Measurements on CrAs (zincblende, F-43m) find a saturation moment per atom of 1.5 μB (film, 300 K, epitaxial on GaAs(001), field in plane, SQUID magnetometry). Within MS1, CrAs (chromium arsenide) [No. 109] (cell parameters taken from VAs) is found to have a magnetization M of 0.91 μ_B/atom.
Experimentally, C20H8Cl2Mn2O8S2 (P-1) has a volume of 13.38 Å³/atom (133 K, diffraction). C₂₀H₈Cl₂Mn₂O₈S₂ [No. 2] was studied in r²SCAN+rVV10, where its mean atomic volume equals 12.8 Å3/atom.